Calculated properties

According to revTPSS, OsRuRh8 (space group P2/m) has a density of states within about 0.2 eV of the Fermi level of 1.169 states/eV per atom.

At the HSE06+D3 level, PbRuO3 (space group P2_1/m, #11) shows a volume of 13.1 Å³/atom.

At the r2SCAN+D3(BJ) level, Ge2H8N2 (space group P2_1/c, #14) (at 2 GPa) shows a volume of 9.4 Å³/atom.

According to SG4, La4Zn2In (space group R-3m, #166) has a volume of 28.2 Å³/atom.

At the PBEsol level, CsTiI3 (space group P63/mmc) (+2% biaxial strain in the (10-10) plane) shows a density of states within about 0.2 eV of the Fermi level of 0.890 states/eV per atom, a spin polarisation near the Fermi level of 83.89 %, a largest spin moment on one atom of 1.069 μB, an energy relative to the unstrained cell of 3.028 meV/atom and a mean in-plane stress, positive in tension of 0.517 GPa.

According to HSE06, Sr4As2ClBr (space group P-1) has a computed band gap of 1.29 eV.

At the HSE06 level, L12 TiPd3 (space group Pm-3m) (-3.6% uniaxial strain along [111]) shows a volume of 14.4 Å³/atom. Measurements on unstrained TiPd3 (Pm-3m) find a volume of 13.94 Å³/atom (diffraction).

According to HSE06, Ti2V3Fe (space group R-3m, #166) (remark: without LO-TO splitting) has a highest zone-center phonon frequency of 410 cm-1.

According to MS0, In3B2As5 (space group Imm2, #44) (remark: doubtful: the gap is so narrow that the bands may be inverted) has a hole mass (harmonic mean over directions) of 0.054 m_e.

According to r2SCAN, ScCoC (space group P4_2/mmc, #131) (spins alternating (001) planes) (remark: doubtful) has a net magnetic moment of 0.00 μB/atom.

At the SevenNet-0 (machine-learned potential) level, VAl2Mo2C5 (space group R3m, #160) shows a lowest optical phonon at the zone centre (negative if imaginary) of -81.44 cm⁻¹.

According to r2SCAN+rVV10, HfSnPt2Se8 (space group P2/m, #10) (+0.75% biaxial strain in the (001) plane) has a longest distance from Sn to its first shell of neighbours of 2.708 Å and a strain normal to the (001) plane of -0.867 %.